With DFT-PBE, we obtain for InSc$_2$Y$_2$N$_5$ [C2/m, no. 12] an a-axis length of 10.94 Å, a unit-cell parameter b of 3.339 Å and a c of 8.193 Å. With DFT (LDA), we obtain for a sheet of alpha-GeSe [Pnma] (4 layers) an ionization potential (IP) of 4.47 eV. Experiment gives GeSe (orthorhombic (GeS-type, Pnma)) an ionisation energy of 5.47 eV (photoemission). With DFT-PBE, we obtain for the (0001) surface of α-Ti [P63/mmc] (18.6 Å film) an electron work function of 4.40 eV. Measurements on it find a work function of 4.45 eV (hcp, (0001) face). Calculations on rhodplumsite (Pb$_2$Rh$_3$S$_2$) with DFT-r2SCAN yield an a-axis length of 5.755 Å and a c of 13.96 Å. In the lab, it shows a = 5.73 Å (rhodplumsite). Calculations on substitutional iodine on the tellurium site (site 2 of 3) in W$_4$Se$_5$Te$_3$ [P3m1, no. 156] (1 in 9) with SevenNet-l3i5+D3(BJ) (machine-learned potential) yield an energy of substitution of 0.13 eV. Calculations on rhombohedral tetraaluminium tricarbide with DFT (LDA) yield an a-axis length of 3.312 Å, a c of 24.77 Å, a D$_{calc}$ of 3.048 g cm⁻³, a mean distance to the closest neighbouring atom of 1.950 Å and a minimum interatomic distance of 1.904 Å. When it is measured, a = 3.33, c = 24.89 Å (9R, X-ray diffraction) and the density is 2.99 g/cm³ (hexagonal). With DFT-PBEsol, we obtain for the (110) surface of Fe2CoMn [P4/mmm] (5.9 Å film) an electron work function of 4.84 eV. Calculations on the (100) surface of Ag3Al4 [C2/m] (5.7 Å film) with MACE-MPA-0 (machine-learned potential) yield a γ$_{surf}$ of 0.82 J/m2. With DFT-PBE, we obtain for the (11-20) surface of WNbCN [P3m1, no. 156] (5.9 Å film) a mean distance to the closest neighbouring atom of 2.093 Å, a separation of the film's two opposite outermost atomic planes of 4.339 Å and a minimum interatomic distance of 2.018 Å. Calculations on CuSi$_2$P$_3$ [P3m1, no. 156] with DFT-PBE yield a V/N of 18.5 Å³ per atom. With DFT-PBE, we obtain for Ag$_2$ReCl$_6$ [R-3, no. 148] a largest local magnetic moment (spin contribution) of 2.572 μ_B. With PBE+U, we obtain for the (100) surface of VTiO$_4$ [Pmn2$_1$, no. 31] (5.6 Å film) (remark: doubtful: the result may owe much to the strain of another method's geometry) an ionization potential (IP) of 4.98 eV. Calculations on an ultrathin sheet of Sn$_4$Se$_3$S$_5$ [Cm, no. 8] (2 layers) with PBE+D3(BJ) yield a mean distance to the closest neighbouring atom of 2.622 Å, a thickness between the outermost atoms of 9.204 Å and a mean interlayer d-spacing of 5.936 Å. Calculations on C [Fmmm] with DFT (LDA) yield a V/N of 8.7 Å³ per atom. Experimentally, it has a volume of 8.74 Å³/atom (diffraction). Calculations on the (010) surface of ZrTa [Cmmm] (14.3 Å film) with DFT-PBEsol yield a DOS(E$_F$) of 1.529 states/eV per atom. With PBEsol+SOC, we obtain for AgZr$_2$ [I4/mmm, no. 139] a density of states N(E) averaged over approximately E$_F$ ± 0.2 eV of 0.626 states/eV per atom and a Fermi velocity averaged over the Fermi surface of 4.149 10⁵ m/s. Calculations on silver subfluoride (Ag$_2$F) [P-3m1, no. 164] with PBEsol+D3(BJ) yield a density of states N(E) averaged over approximately E$_F$ ± 0.4 eV of 0.121 states/eV per atom. Calculations on a neutral Cd-on-Zn antisite (site 1 of 3) in MgCd2Zn3O6 [Cm] (36-atom cell) with r2SCAN+rVV10 yield a calculated widest gap in the density of states around E$_F$ of 0.825 eV and a calculated energy gap between occupied and unoccupied states of 0.825 eV. With DFT (LDA), we obtain for the (111) surface of diamond cubic elemental silicon (12.5 Å film, hydrogen-capped) (remark: doubtful: it includes the strain energy of another functional's geometry) an E$_{surf}$ with the bulk solid and H$_2$ molecules as reference states of 0.103 J/m2. With DFT (LDA), we obtain for the (001) surface of CaGe [Cmcm, no. 63] (7.9 Å film) a density of states N(E) averaged over approximately E$_F$ ± 0.2 eV of 0.471 states/eV per atom. Calculations on the (10-10) surface of K$_3$BrI$_2$ [P-3m1, no. 164] (4.3 Å film) with DFT-PBE yield an ionization potential (IP) of 5.18 eV. Calculations on substitutional carbon on the nitrogen site in MoTiN$_2$ [P-6m2, no. 187] (under +0.8% of biaxial strain in the (0001) plane, 25% C) with LAK yield a density of states N(E) averaged over approximately E$_F$ ± 0.4 eV of 0.423 states/eV per atom. Calculations on Ga$_3$PAsSb [P3m1, no. 156] with DFT-PBEsol yield an a-axis length of 4.062 Å and a c of 9.958 Å. With DFT-r2SCAN, we obtain for substitutional boron on the carbon site (next to 6 Ta) in TiTa$_3$C$_4$ [Pm-3m, no. 221] (1 in 16) an energy of substitution of 0.22 eV. Calculations on the (11-20) surface of Al$_5$P$_2$As$_3$ [R3m, no. 160] (8.0 Å film) with DFT-PBE yield an EA of 4.26 eV. With DFT-PBEsol, we obtain for S substituting for As (6-fold site) in a sheet of As2Te3 (1 in 12) an a-axis length of 4.010 Å, a unit-cell parameter b of 9.977 Å, a thickness between the outermost atoms of 5.915 Å, a mean dopant-site bond length (CN = 6) of 2.799 Å and a relative change in area per atom of 0.470 %. With DFT-r2SCAN, we obtain for substitutional copper on the mercury site (site 1 of 3) in Hg$_3$Cd$_3$STe$_5$ [Cm, no. 8] (1 in 9) (remark: doubtful: it includes the strain energy of another functional's geometry) an energy of substitution of 0.52 eV. With DFT-PBE, we obtain for a neutral Hf vacancy (next to 6 Hf, 2 Y and 4 Zr) in YHf2Zr [Pmm2] (32-atom cell) a density of states N(E) averaged over approximately E$_F$ ± 0.4 eV of 1.127 states/eV per atom. With r2SCAN+rVV10, we obtain for substitutional phosphorus on the oxygen site in tetragonal tin(II) oxide (1 in 16) a density of states N(E) averaged over approximately E$_F$ ± 0.4 eV of 0.098 states/eV per atom. With DFT-PBEsol, we obtain for a neutral As-on-In antisite (site 4 of 4) in In7P5As2 [Cm] (28-atom cell) a mean outward relaxation of the nearest neighbours around the defect of -0.024 Å and a maximum displacement of a host atom from its unrelaxed position of 0.043 Å. Calculations on PdCo$_2$ [I4/mmm, no. 139] with DFT-PBEsol yield a density of states N(E) averaged over approximately E$_F$ ± 0.2 eV of 0.858 states/eV per atom, a Fermi velocity averaged over the Fermi surface of 3.773 10⁵ m/s, a spin polarization near the Fermi level of -61.32 % and a largest local magnetic moment (spin contribution) of 1.724 μ_B. Calculations on the (0001) surface of W$_4$Nb [R-3m, no. 166] (13.9 Å film) with PW91 (remark: doubtful: it includes the strain energy of another functional's geometry) yield a γ$_{surf}$ of 3.32 J/m2.